Ca2ScC3 (Immm, No. 71); HSE; mean atomic volume: 17 Å³/atom
NaSr2AcTe2Se2 (P2/m, No. 10), uniaxial strain ε = +2% along [010]; PET-OMat-S (machine-learned potential); mean atomic volume: 35 Å³/atom
Cs3AgTe (P6_3/m, No. 176); HSE; mean atomic volume: 51 Å³/atom
RuGe2 (C2/m); HSE03; mean atomic volume: 15 Å³/atom
MoPt2 (Immm, No. 71); PET-OMAD-S (machine-learned potential); mean atomic volume: 15 Å³/atom; vs lab value: volume 15.06 Å³/atom (diffraction)
AgCdAlS3 (Cm, No. 8); optB88-vdW+U; mean atomic volume: 23 Å³/atom
SrMgSe2 (R-3m, No. 166), (0001) plane strained biaxially by +1.5%; DFT-LDA; mean atomic volume: 24 Å³/atom
Zr3Hf2NbN6 (P3m1, No. 156); r²SCAN; mean atomic volume: 12 Å³/atom
MgIn2SnAs4 (I-42m), +1% biaxial strain in the (001) plane; HSE; mean atomic volume: 28 Å³/atom
In3NAs2 (P3m1, No. 156), uniaxial strain ε = +1.5% along [0001]; SevenNet-0 (machine-learned potential); mean atomic volume: 25 Å³/atom
ordered Mg0.25Cd0.25Zn0.5S (R3m, No. 160); GGA-PBEsol; mean atomic volume: 21 Å³/atom
Mg3ZnS2Te2 (Pmm2); PET-MAD-S 1.6 (machine-learned potential); mean atomic volume: 27 Å³/atom